Simulation summary

crystal; space group; system; method; remark; calculated bandgap energy [eV]; measured
TiPdGe; P-62m; +3.6% biaxial strain in the (0001) plane; WC; -; 0.00; -
Ta2VSi2Ge; Cmmm; -; HSE03; -; 0.00; -
Y4ScInN6; Pm; -; r²SCAN+D3(BJ); -; 1.01; -
NbCu2; I4/mmm; on the lattice of NbNi2; BLYP; -; 0.00; -
HfTaNbRu3; P4mm; -; DFT-HSE06; -; 0.00; -
GaPbIO6; P312; +1% biaxial strain in the (0001) plane; DFT-HSE06; -; 2.95; -
InAlGa2TeSe3; Cm; +1.6% biaxial strain in the (100) plane; DFT-r2SCAN; -; 0.85; -
In2Au2Ag; P-3m1; -; HISS+SOC; -; 0.00; -
AlInGaBAs4; Pm; -; HSEsol; -; 0.95; -
LaAgMg4In; P4/mmm; -; DFT-HSE06; -; 0.00; -
RhPtNi2Cu4; Fmm2; -; DFT-HSE06; -; 0.00; -
Cs2H6GeO6; R-3; -; r²SCAN0; -; 6.98; -
CdSbP; C2; +1.5% uniaxial strain along [100], other dimensions held; DFT (LDA); doubtful: the gap is so narrow that the bands may be crossed or inverted; 0.09; -
OsInOCl4; C2/m; -; DFT-HSE06; -; 0.00; -
zircon LuVO4; -; +1.6% biaxial strain in the (001) plane; DFT (LDA); -; 2.94; unstrained LuVO4 (I41/amd): band gap = 3.79 eV (normal-incidence reflectance maximum)
InGaAl2N4; C2/m; at 8 GPa; PBE0; -; 4.48; -
NiPt4; C2/m; -; rVV10+SOC; -; 0.00; -
W2Se3Te; P3m1; -; optB88-vdW; -; 0.78; -
GaAl2N3; P4/nmm; +2.4% biaxial strain in the (110) plane; PBEsol+D3(BJ); -; 1.72; GaAl2N3 (alloy, P63mc): band gap = 4.87 eV (film, optical transmittance and reflectance)
AuIn2Sn; I-4m2; -; mBEEF; -; 0.00; -
ScIn2AlN4; Amm2; at 4 GPa; PBE0; -; 3.13; -
In4Se3S; R3m; -; DD-r²SCANH; -; 1.58; -
W4AlC; I422; -; DFT-HSE06; -; 0.00; -
Co2Sn3Ge; Pn-3m; -; PBEsol+DMFT; -; 0.00; -
CdZn5SSe5; Cm; +2.4% shear strain between [001] and [010]; DD-r²SCANH; -; 2.80; -
Ti5VNiPd; Pmm2; -; optB88-vdW; -; 0.00; -
NaCuO; I4/mmm; -; DFT-HSE06; -; 2.68; -
Al7As4Sb3; R3m; -; r²SCAN+D4; -; 0.96; Al7As4Sb3 (alloy, F-43m): band gap = 1.64 eV (film, photocurrent spectrum)
SrCa3Ge4; Cm; +1% uniaxial strain along [100]; HSE12s; -; 0.00; -
Ba2Sc2O5; P4/mmm; on the lattice of Ba2In2O5; DFT-HSE06; -; 2.91; -
Ni5AuSn6; R-3; -; rev-vdW-DF2; -; 0.00; -
Pt4S3Se5; P3m1; +3% biaxial strain in the (0001) plane, other dimensions held; HSE12s; -; 0.28; -